DFT results

DFT (LDA) run on Y2CrN in R-3m, +1.5% biaxial strain in the (0001) plane finished: theoretical energy band gap = 0.0 eV
DFT-r2SCAN run on LaAg3Al2 in Cmmm finished: lattice parameter c = 4.498 Å, mass density = 7.093 g/cm³, ⟨dNN⟩ = 2.815 Å
DFT-PBEsol run on Sn5Ge4Si3 in Cm (remark: without LO-TO splitting) finished: highest phonon wavenumber at q = 0 (without LO–TO splitting) = 382 cm-1
rigid-ion Morse (force field) run on normal spinel MgAl2O4, -2% isotropic strain within the (110) plane finished: cell volume per atom = 9 Å^3/atom [expt.: unstrained MgAl2O4 (Fd-3m): volume = 9.42 Å³/atom (diffraction)]
r²SCAN+D3(BJ) run on ordered In0.2Al0.8P in I-4m2 finished: ΔEf = -0.6 eV atom⁻¹
LAK run on Zr2Sn2PtS10 in P-3m1 (remark: doubtful: it includes the strain energy of another functional's geometry) finished: ΔEf = -1.0 eV atom⁻¹
DFT-PBEsol run on In2Ga3P3S3 in Pmm2 finished: mh* (harmonic average over directions) = 0.785 m_0, isotropic shear modulus μ (Hill approximation) = 24.10 GPa, E_Hill = 61.76 GPa, νH = 0.281, longitudinal sound velocity vl (polycrystalline) = 4.364 km/s
TM run on Sr2NbO4 in I4/mmm finished: density of electronic states g(E) within roughly 0.2 eV on either side of the Fermi level = 0.426 states/eV per atom